Computed values

orthorhombic Cr₃Mg₂Mo₃Ni₄O₂₄ in Amm2, gap: HSE06, wavelength: 193, period: 100, width: 30, height: 150 / r²SCAN with the gap of HSE06, with independent particles / film's refractive index n at 193 nm: 2.24 / film's extinction coefficient k at 193 nm: 0.99
orthorhombic CuNa₄O₃ in Immm / r²SCAN+U / volume: 15.8 Å³ per atom
LiAg2SbS4 in I-42m / DFT (r2SCAN) / net moment: 0.00 μB per atom
orthorhombic N₃ScZr₂ in Immm / DFT (r2SCAN) / energy of formation: -2.06 eV per atom
monoclinic Ag₉Ba in C2/m / DFT-PBEsol / density: 8.36 g/cm³ / energy above competing phases: 114 meV/atom / states at Fermi level: 0.34 per eV per atom
tetragonal FeRh₂Sc in P4/mmm, (1 1 2)-oriented surface / DFT (r2SCAN) / surface energy: 2.10 J/m²
inverse spinel Fe₃O₄ / DFT (r2SCAN) / volume: 10.4 Å³ per atom [lab value: volume = 10.56 Å³/atom (diffraction)]
hexagonal BaIrLi in P6̄m2 / DFT (r2SCAN) / energy of formation: 0.02 eV per atom
rhombohedral AlCuO₄Si in R3 / r²SCAN+U / bulk modulus: 129 GPa
tetragonal B₁₅H₂Nd₂Sr in I4/mmm / DFT (r2SCAN) / width of the clear window above the lowest plasmon: 0.72 eV / width of the hyperbolic range of photon energy: 0.36 eV / chroma C*: 23 / lightness L*: 42 / redness a*: -6 / yellowness b*: -22
tetragonal O₆RbSbU in P4₁, temperature: 300 / DFT (r2SCAN) / lattice thermal conductivity along c at 300 K by the Boltzmann equation in r2SCAN: 1.12 W/(m K)
rhombohedral Al₃Li₃MnO₈ in R3̄m / the spin-polarised Bethe-Salpeter equation (on G0W0's levels from HSE06) / energy of the lowest d-d exciton by the Bethe-Salpeter equation: 3.55 eV
monoclinic As₉Si₁₃ in C2/m / DFT (r2SCAN) / shear modulus: 17 GPa / Young's modulus: 40 GPa
cubic AlBe₄Cu in F4̄3m / DFT (r2SCAN) / shear modulus: 118 GPa / Young's modulus: 273 GPa
monoclinic Cu₂O₁₁Ta₄ in C2/c / r²SCAN+U / shear modulus: 61 GPa / Young's modulus: 167 GPa
CaO in Fm-3m, temperature: 300 / Boltzmann equation in PET-MAD, on a structure that the potential relaxed and DFT didn't / share of the lattice thermal conductivity that is tunnelling between modes at 300 K by the Boltzmann equation in a learned potential: 0.52 % / share of the heat-carrying phonons' scattering that is by four-phonon collisions at 300 K by the Boltzmann equation in a learned potential: 10.5 % / free path beyond which half of the heat is carried at 300 K by the Boltzmann equation in a learned potential: 29.2 nm / lattice thermal conductivity along a at 300 K by the Boltzmann equation in a learned potential: 26.26 W/(m K) / lattice thermal conductivity along b at 300 K by the Boltzmann equation in a learned potential: 26.26 W/(m K) / lattice thermal conductivity along c at 300 K by the Boltzmann equation in a learned potential: 26.26 W/(m K) [lab value: CaO (rock salt, Fm-3m): thermal conductivity = 29 W/(m K) (293 K)]